DFT results

PBE run on NbAs (P-6m2) finished: volume = 17.8 Å³/atom [expt.: NbAs (I41md): volume 17.39 Å³/atom (diffraction)]
r2SCAN run on YSc₅In₂N₈ (R3m, no. 160) finished: calculated band gap = 1.01 eV
PET-OMat-S+D3(BJ) (machine-learned potential) run on ZrSnO₄ (P3̄m1, no. 164), biaxial ε∥ = -1.5%, (0001) plane finished: energy relative to the unstrained cell = 8.018 meV/atom, mean in-plane stress, positive in tension = -6.247 GPa
PBEsol run on HfZrTa2W2 (Pmma) finished: formation energy = -0.07 eV/atom
PBEsol run on Hf₂TiVN₄ (P4mm, no. 99), under uniaxial strain of -2.4% in the [100] direction finished: volume = 10.2 Å³/atom
r2SCAN run on CsSnBr₃ (Pm3̄m, no. 221), same cell size and shape as CsSnI₃ finished: shear modulus (Hill average) = 5.94 GPa, Young's modulus (Hill average) = 14.06 GPa, elastic constant C11 = 17.67 GPa, elastic constant C12 = 2.24 GPa, elastic constant C44 = 4.99 GPa
PBE+U run on LiFeTaO₄ (P4₁22, no. 91) finished: lattice constant a = 6.302 Å, lattice constant c = 8.278 Å
PBEsol run on CsScBr3 (P63/mmc) finished: volume = 31.6 Å³/atom
r2SCAN run on YNbO4 (P-4m2) finished: volume = 11.5 Å³/atom [expt.: YNbO4 (C2/c): volume 12.22 Å³/atom (diffraction)]
r2SCAN run on alpha-Mg₂SiO₄ finished: formation energy = -3.13 eV/atom [expt.: formation enthalpy -2174 kJ/mol (298 K)]
PBEsol run on RbAlO₂ (Fd3̄m, no. 227), same cell size and shape as CsAlO₂ finished: Poisson's ratio (Hill average) = 0.294, longitudinal speed of sound in a polycrystal = 6.240 km/s, transverse speed of sound in a polycrystal = 3.371 km/s, elastic Debye temperature = 437.9 K
PBE run on Sc₅In₂N₇ (C2/m, no. 12), ordered C2/m structure with 38% unlike-atom pairs finished: electron effective mass = 0.47 m_e
revTPSS run on TaNbO₅ (I4mm, no. 107) (remark: doubtful: it includes the strain energy of another functional's geometry) finished: formation energy = -2.41 eV/atom
PET-OMAD-S (machine-learned potential) run on YAlB₂N₄ (R3m, no. 160) (remark: without LO-TO splitting) finished: highest zone-center phonon = 1100 cm-1
PBE run on GaNbO4 (Cmmm), +1.5% biaxial strain in the (001) plane finished: energy relative to the unstrained cell = 4.628 meV/atom, mean in-plane stress, positive in tension = 4.608 GPa
PBEsol run on Li₃Ni₃AgO₈ (R3̄m, no. 166) finished: magnetic moment = 0.18 μB/atom
GLLB-SC run on HfSiC₂ (P3m1, no. 156), biaxial ε∥ = -3%, (0001) plane finished: calculated band gap = 1.38 eV
HSE06 run on trigonal Se (P3₂21, no. 154) finished: calculated band gap = 1.07 eV [expt.: band gap 1.8 eV (0 K)]
PBEsol run on LaY (P6̄m2, no. 187), biaxial ε∥ = +3.6%, (0001) plane finished: lattice constant a = 3.741 Å, lattice constant c = 5.679 Å, density = 5.497 g/cm³, mean distance to the nearest neighbour = 3.567 Å, shortest distance from Y to its first shell of neighbours = 3.567 Å, longest distance from Y to its first shell of neighbours = 3.741 Å
r2SCAN run on VN (P6̄m2, no. 187), same cell size and shape as TaN finished: calculated band gap = 0.00 eV [expt.: unstrained VN (NaCl type, Fm-3m): band gap 0 eV (a metal, no gap)]
PET-OMAD-S (machine-learned potential) run on Ca₂ZnAs₂ (I4/mmm, no. 139) finished: formation energy = -0.81 eV/atom
PBE+D3(BJ) run on InGaSeTe (P6₃mc, no. 186) finished: formation energy = -0.35 eV/atom
bond-order (force field) run on zinc-blende CdTe, ε = +2.4% along [111], all other strain components zero finished: energy relative to the unstrained cell = 3.805 meV/atom, uniaxial stress, positive in tension = 1.475 GPa
rev-vdW-DF2 run on Pb₄P₂S₅Te₂ (R3̄m, no. 166) (remark: doubtful: the gap is so narrow that the bands may be crossed or inverted) finished: calculated band gap = 0.07 eV